First-principles data

TiH2, film with its surfaces parallel to the (110) planes, t ≈ 8 Å, outermost Ti atoms replaced with Lu
functional: r²SCAN
vacuum work function: 2.84 eV

rhombohedral HfZrCN (R3m, no. 160), (11-20)-oriented surface, 4.9 Å thick film
functional: vdW-DF
vacuum work function: 3.05 eV

BaSi, film with its surfaces parallel to the (001) planes, ≈10-Å-thick layer
functional: r²SCAN
vacuum work function: 2.47 eV

orthorhombic TiCoSi (Pnma, no. 62), (100)-oriented surface, 9.1 Å thick film
functional: PBEsol
vacuum work function: 4.88 eV

MoCoNiSi6 (I4mm), (100) surface, 5.5 Å film
functional: PBE
remark: doubtful: the cell's symmetry or starting geometry may have kept it from a lower structure
vacuum work function: 4.64 eV

fluorite-type PtGa2 (Fm-3m, no. 225), (110)-oriented surface, 10.5 Å thick film
functional: PBE
vacuum work function: 4.47 eV

monoclinic RuCoGeSi (P21, no. 4), (100)-oriented surface, 13.9 Å thick film
functional: PBEsol
vacuum work function: 4.54 eV

L12 MnNi3 (Pm-3m, no. 221), (111)-oriented surface, 8.2 Å thick film
functional: LDA
vacuum work function: 4.85 eV

monoclinic Na6ZnSn2 (C2/m, no. 12), (010)-oriented surface, 8.2 Å thick film
functional: PBE+D3(BJ)
vacuum work function: 3.29 eV

NbW3S5Se3 (Cm), sheet, 2 layers
functional: r²SCAN
remark: doubtful
vacuum work function: 5.68 eV

HfSiC2 (P63mc), (10-10) surface, 11.7 Å film
functional: PBE
vacuum work function: 3.85 eV

Ag2PdSn (P3m1), (11-20) surface, 9.2 Å film
functional: PBEsol
vacuum work function: 4.37 eV

antifluorite Mg2Sn (Fm-3m, no. 225), (110)-oriented surface, 14.3 Å thick film
functional: PBE+D3(BJ)
vacuum work function: 3.68 eV

hexagonal MnSb (P63/mmc, no. 194), (11-20)-oriented surface, 6.0 Å thick film
functional: PBEsol
vacuum work function: 4.38 eV

RhO2 (P42/mnm), (110) surface, 12.7 Å film
functional: optB88-vdW
vacuum work function: 6.84 eV

rhombohedral TiMoC2 (R-3m, no. 166), (10-10)-oriented surface, 4.4 Å thick film
functional: PW91
vacuum work function: 4.37 eV

trigonal TiS2 (P-3m1, no. 164), two-dimensional crystal, 3-layer
functional: PBE+D3(BJ)
vacuum work function: 5.82 eV

monoclinic Ge2BiSb3Te8 (Pm, no. 6), two-dimensional crystal, 2-layer
functional: rev-vdW-DF2
remark: doubtful
vacuum work function: 4.42 eV

rocksalt YBi, (001)-oriented surface, 19.0 Å thick film
functional: r2SCAN+rVV10
vacuum work function: 4.10 eV

TiSi, film with its surfaces parallel to the (010) planes, t ≈ 7 Å, outermost Si atoms replaced with Al
functional: r²SCAN
vacuum work function: 4.30 eV

monoclinic TaWSi4 (C2/m, no. 12), (100)-oriented surface, 12.0 Å thick film
functional: PBE
vacuum work function: 4.26 eV

VSe2, Sb at the vanadium position in a sheet, in-plane εxx = εyy = +1.6%, 1/12 substitution
functional: PBEsol
remark: not the ground state
vacuum work function: 5.05 eV

L11 NiCu, (11-20)-oriented surface, 3.7 Å thick film
functional: PBEsol
vacuum work function: 4.56 eV

tetragonal BeTa2 (I4/mcm, no. 140), (101)-oriented surface, 7.5 Å thick film
functional: PBEsol
vacuum work function: 4.13 eV

hexagonal Ti3Se4 (P63/m, no. 176), (0001)-oriented surface, 8.9 Å thick film
functional: LDA
vacuum work function: 4.65 eV

Heusler VMn2Al (Fm-3m), (110) surface, 6.2 Å film
functional: PBE
remark: doubtful
vacuum work function: 4.83 eV

monoclinic VWSi4 (C2/m, no. 12), (110)-oriented surface, 11.7 Å thick film
functional: r²SCAN
vacuum work function: 5.03 eV

C49 ZrSi2, (001)-oriented surface, 9.2 Å thick film
functional: r²SCAN
vacuum work function: 4.37 eV
expt.: ZrSi2 (Cmcm): work function = 3.9 eV

Nb2SSe3, sheet
functional: optB86b-vdW
remark: doubtful
vacuum work function: 5.75 eV

L12 ScIr3 (Pm-3m), (111) surface, 9.0 Å film
functional: r²SCAN
vacuum work function: 4.52 eV

orthorhombic Ru2Si (Pnma, no. 62), (001)-oriented surface, 3.7 Å thick film
functional: PBEsol
vacuum work function: 4.57 eV

trigonal Te, (10-11)-oriented surface, 18.9 Å thick film
functional: PBE
remark: doubtful: the cells may differ in a second way, such as a distortion that only some of them made, so their differences needn't come from the stated change
vacuum work function: 4.71 eV
expt.: Te (P3121): work function = 4.95 eV